Simulation summary

Formula, Space group, Functional, Remark, Volume [Å³/atom], measured
RhCu2, No. 139, PET-MAD-S 1.6 (machine-learned potential), -, 12.3, -
SiGe2N4, Fd-3m, PET-MAD-S 1.6 (machine-learned potential), -, 9.3, -
2H-WSSe, -, r²SCAN+D3(BJ), -, 19.2, -
BaCaSn2O6, No. 121, MACE-MPA-0+D3(BJ) (machine-learned potential), -, 13.6, -
ZrTi5N6, C2/m, DFT (PBE), -, 10.0, -
BiNbO4 (bismuth niobate), No. 141, LAK, -, 16.2, BiNbO4 (P-1): volume = 13.55 Å³/atom (diffraction)
ordered SnS0.5Se0.5, No. 38, rev-vdW-DF2, -, 25.5, -
ordered Na0.25Li0.75Cl, No. 221, rev-vdW-DF2, -, 18.5, -
NiIr3, No. 221, r2SCAN meta-GGA, doubtful, 13.6, -
ordered CdTe0.5Se0.5, No. 160, Stillinger-Weber (force field), -, 30.7, -
Ti3CN2, No. 164, PET-OMat-S (machine-learned potential), -, 9.8, -
SnSSe, No. 12, PET-MAD-S 1.6+D3(BJ) (machine-learned potential), -, 24.6, -